Calculated properties

compound & symmetry & system & method & calculated band gap [eV] & measured \\
\hline
cubic perovskite LAO & - & - & PBE0 & 5.64 & LaAlO3 (R-3c): band gap 5.6 eV (single crystal, optical measurement) \\
WMoO6 & P21, no. 4 & +3.38% shear strain between [100] and [010] & HSE06@PBE & 2.91 & - \\
zincblende cadmium sulphide & F-43m, no. 216 & -0.75% biaxial strain in the (111) plane & WC & 0.97 & unstrained CdS (sphalerite, F-43m): band gap 2.4 eV \\
YBiSbO4Br & I4/mmm, no. 139 & +1.5% biaxial strain in the (001) plane & r2SCAN+SOC & 0.98 & - \\